Simulation summary

MoNi3 intermetallic (Pmmn) | DFT (PBE) (remark: doubtful: it includes the strain energy of another functional's geometry) | formation energy -0.09 eV per atom
zirconium tantalum titanium silicide Zr2TaTiSi4 (Pm), 2 + 2 superlattice | vdW-DF-cx | formation energy -0.81 eV per atom
hexagonal GaInO3 (P63/mmc) | AM05 (remark: doubtful: it includes the strain energy of another functional's geometry) | formation energy -1.73 eV per atom
indium gallium sulfide InGaS2, two-dimensional crystal | PET-OMAD-S+D3(BJ) (machine-learned potential) | formation energy -0.55 eV per atom
YIrMg intermetallic (Imma) | DFT (PBEsol) | formation energy -0.45 eV per atom
Mn2FePdNi4 intermetallic (P-4m2), 1 + 1 superlattice | MACE-MPA-0 (machine-learned potential) | formation energy -0.05 eV per atom
lanthanum manganese cobalt silicide La2MnCoSi2 (P-4m2) | DFT (PBE) (remark: doubtful: it includes the strain energy of another functional's geometry) | formation energy -0.56 eV per atom
cadmium diarsenide (I4122) | LAK (remark: doubtful: it includes the strain energy of another functional's geometry) | formation energy -0.14 eV per atom; vs experiment: formation enthalpy -23.4 kJ/mol (emf of a molten-salt cell)
magnesium cadmium zinc selenide Mg2CdZnSe4 (C2/m) | DFT (PBE) (remark: doubtful: it includes the strain energy of another functional's geometry) | formation energy -0.81 eV per atom
KGeSb (P63mc) | DFT-LDA | formation energy -0.27 eV per atom
MnFeCoNi2 (Pc), 2 + 2 superlattice | DFT (PBE) | formation energy 0.05 eV per atom
MnFeNi (I4mm) | PET-OMat-S (machine-learned potential) (remark: not the ground state) | formation energy 0.02 eV per atom
Hf3Ti intermetallic (P4/mmm) | rSCAN (remark: doubtful: it includes the strain energy of another functional's geometry) | formation energy 0.10 eV per atom
indium aluminum gallium antimonide In2AlGaSb4 (Pm), 1 + 1 superlattice | DFT (PBEsol) | formation energy -0.07 eV per atom
Ni4SiGe3 (Pm) | DFT (PBEsol) | formation energy -0.42 eV per atom
LaScTa2O8 (I-4) | revPBE (remark: doubtful: it includes the strain energy of another functional's geometry) | formation energy -2.91 eV per atom
MgCdSe2 (I-42d) | DFT (PBEsol) | formation energy -0.89 eV per atom
orthorhombic palladium monosilicide | r2SCAN+rVV10 (remark: doubtful: it includes the strain energy of another functional's geometry) | formation energy -0.52 eV per atom; vs experiment: formation enthalpy -57.8 kJ/mol, or -0.3 eV/atom
PtSSe, two-dimensional crystal | PBE+D3(BJ) | formation energy -0.26 eV per atom
HfSTe, two-dimensional crystal | DFT (PBE) (remark: doubtful: it includes the strain energy of another functional's geometry) | formation energy -1.19 eV per atom
PdPb4 intermetallic (Ccce) | PET-OMAD-S (machine-learned potential) | formation energy -0.13 eV per atom
lanthanum orthotantalate (C2/c) | DFT (PBE) | formation energy -3.26 eV per atom
GeSb2Se4, two-dimensional crystal | PET-OMat-S (machine-learned potential) (remark: doubtful: it includes the strain energy of another functional's geometry) | formation energy -0.23 eV per atom
barium strontium bismuth antimonide Ba3SrBiSb (Pmmm), 2 + 2 superlattice | optB88-vdW | formation energy -0.90 eV per atom
titanium chromium nitride TiCrN2 (P4/mmm), 3 + 3 superlattice | DFT (PBEsol) (remark: not the ground state) | formation energy -1.20 eV per atom
copper cobalt nickel germanide CuCoNiGe2 (Pm), 2 + 2 superlattice | DFT (r2SCAN) | formation energy -0.12 eV per atom
CNNbZr (P4/mmm), 1 + 1 superlattice | PET-OMat-S (machine-learned potential) | formation energy -1.12 eV per atom
zinc tin oxide ZnSnO2 (P4mm), 3 + 3 superlattice | PBE+D3(BJ) | formation energy -1.18 eV per atom
Li2CuHgSb2 (P3m1), 1 + 1 superlattice | SevenNet-0 (machine-learned potential) | formation energy -0.30 eV per atom
bismuth scandium aluminum oxide Bi2ScAlO6 (R3m), 1 + 1 superlattice | MACE-MPA-0+D3(BJ) (machine-learned potential) | formation energy -2.44 eV per atom
palladium nickel germanide PdNiGe2 (Pmn21) | SCAN (remark: doubtful: it includes the strain energy of another functional's geometry) | formation energy -0.39 eV per atom
AsC2PV4 (P-3m1), 2 + 2 superlattice | MS2 (remark: doubtful: it includes the strain energy of another functional's geometry) | formation energy -0.62 eV per atom